DFT results

We ran r2SCAN on a (100) slab of AlAs₂In₂Sb (Imm2, #44) (8.5 Å slab) and found that its VBM depth below vacuum is 5.09 eV. When a (110) slab of cadmium telluride (7.0 Å slab) is calculated with PBE, the VBM depth below vacuum is 5.28 eV. Experiment gives it an ionisation energy of 5.8 eV ((110) face).